GaAlIn4As6 in Cm, (010) surface, t_film = 18.9 Å by r2SCAN+D3(BJ)-ATM -> electron affinity 4.12 eV
aluminum tantalate (AlTaO4) in C2/m, (100) surface, t_film = 11.6 Å by DFT (LDA) -> electron affinity 4.04 eV
diamond cubic silicon, (001) surface, H-passivated thin film, t = 10.9 Å by PW91 -> electron affinity 3.87 eV
ordered Zr0.5Ti0.5O2 in C2/m, (100) surface, t_film = 15.4 Å by DFT-PBEsol -> electron affinity 3.99 eV
ordered Sn0.5Ge0.5O2 in Cmmm, (010) surface, t_film = 13.1 Å by DFT-r2SCAN -> electron affinity 6.37 eV
anticotunnite sodium sulfide, (010) surface, t_film = 6.5 Å by DFT-HSE06 -> electron affinity 2.08 eV
BiSb3S3Te3, neutral S-on-Te antisite defect (site 1 of 3) in a sheet, cell size N_atoms = 20 by WC (remark: doubtful) -> electron affinity 5.00 eV
ZnTl2GeSe4 in I-42m, (100) surface, t_film = 4.0 Å by DFT-PBEsol -> electron affinity 4.63 eV
ordered GeS0.5Se0.5 in P2_1/m, freestanding sheet, layer count 4 by rev-vdW-DF2 -> electron affinity 3.86 eV
zinc silicon nitride (ZnSiN2) in R3m, (11-20) surface, t_film = 4.6 Å by DFT-PBE -> electron affinity 4.53 eV
alpha-lithium aluminate, (11-20) surface, t_film = 4.2 Å by HSE06@PBE -> electron affinity 2.47 eV
rutile titanium dioxide, (100) surface, t_film = 6.9 Å by r2SCAN+rVV10 -> electron affinity 5.60 eV [experiment: TiO2 (rutile, P42/mnm): electron affinity = 4 eV (single crystal, derived from Au barrier height, assuming effective mass 9 m0, Au Schottky barrier)]
bismuth oxytelluride (Bi2O2Te) in I4/mmm, (101) surface, t_film = 3.8 Å by DFT-r2SCAN -> electron affinity 3.59 eV
alpha-germanium selenide, freestanding sheet, layer count 2 by rSCAN -> electron affinity 3.53 eV [experiment: GeSe (Pnma): electron affinity = 4.27 eV (ionisation energy less the band gap)]
ordered MoS1.5Se0.5 in Cm, freestanding sheet, layer count 2 by DFT (LDA) (remark: doubtful) -> electron affinity 4.94 eV
ordered Cd0.75Zn0.25Cl2 in C2/m, freestanding sheet, 1 ML by PBE+D3(BJ) -> electron affinity 3.93 eV
akimotoite (MgSiO3) in R-3, (10-11) surface, 8.0 Å film by DFT-r2SCAN -> electron affinity 1.98 eV
ordered In0.5Al0.5N, film with its surfaces parallel to the (11-20) planes, ~8 Å thick, indexed on the ordered crystal's axes, outermost In replaced by Ga by DFT-PBEsol -> electron affinity 4.35 eV
ordered Cd0.5Mg0.5Cl2, freestanding sheet by revPBE+D3 -> electron affinity 3.64 eV
InB3P2Sb2 in R3m, (11-20) surface, t_film = 7.4 Å by HSE03 -> electron affinity 4.21 eV
ordered In0.4Al0.6As in Imm2, (100) surface, t_film = 8.3 Å by PBE0@PBE -> electron affinity 3.56 eV
GaAl5N6, film with its surfaces parallel to the (10-10) planes, ~9 Å thick ({11-20} of the parent hexagonal lattice) by HSE06@PBE -> electron affinity 2.65 eV
SnPbSTe in Pmmn, (100) surface, t_film = 8.7 Å by DFT-PBE -> electron affinity 3.70 eV
delafossite silver aluminate in R-3m, (11-20) surface, t_film = 5.8 Å by DFT-PBEsol -> electron affinity 4.14 eV